Simulation summary

## MgRh6As4 (P-6m2), Fe substituting for Rh (4-fold site), 1 in 18
r2SCAN meta-GGA results
D(E) averaged from about 0.4 eV below to about 0.4 eV above E_F: 0.472 states/eV per atom

## hexagonal ZrSiC2 (P63mc, hexagonal), substitutional Sc on the Zr site, doped with 12.5% scandium, biaxially strained by +1% in the ordered crystal's own (0001) plane
GGA-PBEsol results
remark: doubtful
net magnetic moment of the simulation cell (spin only): 0.312 μ_B
maximum site-projected spin moment: 0.018 μ_B

## trigonal Ga2In2STe3 (P3m1, trigonal)
SevenNet-l3i5+D3(BJ) (machine-learned potential) results
elastic tensor component C44: 7.04 GPa
ν_H: 0.337

## 3C-Ag, (111) slab, 21.5 Å thick layer
DFT-LDA results
remark: doubtful: the differences between the cells may be largely numerical noise or rounding
D(E) averaged from about 0.2 eV below to about 0.2 eV above E_F: 0.290 states/eV per atom

## tetragonal AgZn2Sr (P4/mmm, tetragonal), (110) slab, 7.3 Å thick layer
r2SCAN meta-GGA results
γ_surf: 0.4 J m-2

## Nb2CAs MAX phase (P63/mmc, hexagonal), neutral Nb-site vacancy, 32-atom host supercell
GGA-PBEsol results
D(E) averaged from about 0.4 eV below to about 0.4 eV above E_F: 0.298 states/eV per atom

## rhombohedral NiPd (R-3m, rhombohedral), (10-11) slab, 4.6 Å thick layer
GGA-PBE results
D(E) averaged from about 0.2 eV below to about 0.2 eV above E_F: 1.804 states/eV per atom
spin polarization ratio near the Fermi energy: -66.31 %
maximum site-projected spin moment: 0.882 μ_B

## CdCl2 (R-3m), sheet, 2 layers
HSE06@PBE results
calculated smallest direct gap: 5.091 eV
experimental value: bulk CdCl2 (R-3m): band gap = 6.4 eV (single crystal, near-normal-incidence reflectance)

## monoclinic MoReTa2S8 (Cm, monoclinic)
DFT-LDA results
remark: doubtful
D(E) averaged from about 0.4 eV below to about 0.4 eV above E_F: 0.240 states/eV per atom

## geikielite (TiMgO3) (R-3, rhombohedral), (0001) slab, 18.5 Å thick layer
GGA-PBE results
ionization energy: 5.9 eV

## tetragonal Al2NiTi (I4/mmm, tetragonal), (100) slab, 6.5 Å thick layer
DFT-LDA results
remark: doubtful: it includes the strain energy of another functional's geometry
γ_surf: 1.6 J m-2

## InGaNAs (P3m1)
PET-MAD-S 1.6 (machine-learned potential) results
volume per atom: 19 Å^3/atom

## rock salt TaC
GGA-PBE results
D(E) averaged from about 0.4 eV below to about 0.4 eV above E_F: 0.322 states/eV per atom

## GeSb2STe3, two-dimensional crystal
GGA-PBEsol results
remark: doubtful
ionization energy: 4.4 eV

## monoclinic W2TaGe2Si4 (Cm, monoclinic), (010) slab, 6.9 Å thick layer
GGA-PBEsol results
D(E) averaged from about 0.2 eV below to about 0.2 eV above E_F: 0.700 states/eV per atom

## zinc blende BP (F-43m, cubic), (110) slab, 11.2 Å thick layer
HSE06 hybrid DFT results
calculated E_gap: 1.1 eV
experimental value: bulk BP (zincblende, F-43m): band gap = 2.1 eV (300 K)

## trigonal ZnMgO2 (P3m1, trigonal), substitutional Cu on the Zn site (site 1 of 2), 1 out of 8
HSE06 hybrid DFT results
calculated width of the largest electronic gap close to E_F: 1.553 eV
calculated energy gap between occupied and unoccupied states: 0.000 eV
net magnetic moment of the simulation cell (spin only): 1 μ_B
maximum site-projected spin moment: 0.618 μ_B
experimental value: ZnMgO2 (alloy, P63mc): band gap = 4.5 eV (film)

## trigonal Ga4Se3S (P3m1, trigonal), substitutional Sn on the Ga site (site 2 of 4), 1 out of 16
MACE-MPA-0 (machine-learned potential) results
remark: doubtful: it includes the strain energy of another functional's geometry
energy of substitution: 0.9 eV

## monoclinic MnMgBaO3 (C2, monoclinic), substitutional Ga on the Mg site, 1 out of 6
GGA-PBE results
unit cell dimension a: 5.583 Å
cell length b: 10.91 Å
c lattice constant: 3.569 Å
average nearest-neighbor distance at the 5-coordinate dopant site: 2.035 Å
volume change per atom: 0.628 %

## tetragonal CuAgTi2 (P4mm, tetragonal), (110) slab, 8.9 Å thick layer
PET-OMAD-S (machine-learned potential) results
γ_surf: 1.8 J m-2

## corundum-type In2O3, (0001) slab, 9.7 Å thick layer
GGA-PBE results
EA: 5.0 eV
experimental value: In2O3 (Ia-3): electron affinity = 4.5 eV

## BaIn2SiGe (I4mm), (100) surface, 9.2 Å film
GGA-PBEsol results
γ_surf: 0.6 J m-2

## monoclinic Al2Ga3InAs2Sb4 (Cm, monoclinic)
MACE-MPA-0 (machine-learned potential) results
polycrystalline P-wave velocity: 4.202 km s⁻¹
transverse elastic wave velocity in the polycrystal: 2.310 km s⁻¹
Debye temperature Θ_D from the average sound velocity: 250.3 K

## wolframite-type WMnO4, (001) slab, 10.0 Å thick layer
GGA-PBE results
remark: doubtful: it includes the strain energy of another functional's geometry
γ_surf: 0.9 J m-2